Simulation summary

[SevenNet-l3i5 (machine-learned potential)] Li2ZnGeSe4 (space group I-42m): ΔHf = -0.78 eV atom⁻¹
[PBEsol] Nb2CoAl4 (space group Cm), spins ferromagnetic: atomic volume = 15.1 Å³ per atom
[r2SCAN+D3(BJ)] C5H9NO3S (space group P1, No. 1), at 3 GPa (remark: without LO-TO splitting): maximum zone-center phonon frequency (no LO-TO splitting) = 3454 cm^-1; vs experiment: C5H9NO3S (P1) at ambient pressure: highest zone-centre phonon = 3390 cm⁻¹ (FTIR)
[SCAN] Na4TeO5 (space group I4, No. 79): effective mass of electrons = 0.49 m_e
[HSE12s] MgV2O4 (space group Cmcm, No. 63), ferromagnetic (010) sheets with alternating magnetization: maximum local spin moment = 1.633 μ_B; vs experiment: MgV2O4 (tetragonally distorted spinel, I-4m2): ordered moment = 0.47 μB (for V, neutron diffraction)
[LDA] ScSiTe3 (space group P-31m, No. 162) (remark: without LO-TO splitting): maximum zone-center phonon frequency (no LO-TO splitting) = 518 cm^-1
[PBEsol] wurtzite HgTe, at the lattice parameters of CdTe: mean NN distance = 2.810 angstrom, ⟨dNN⟩ (Hg site, 4-fold coordination) = 2.812 angstrom
[r2SCAN+D3(BJ)-ATM] C6H9N3S2 (space group P2_1, No. 4), +1.2% biaxial strain parallel to (001) (remark: doubtful): harmonic average of the effective mass of holes over crystal directions = 9.027 m_e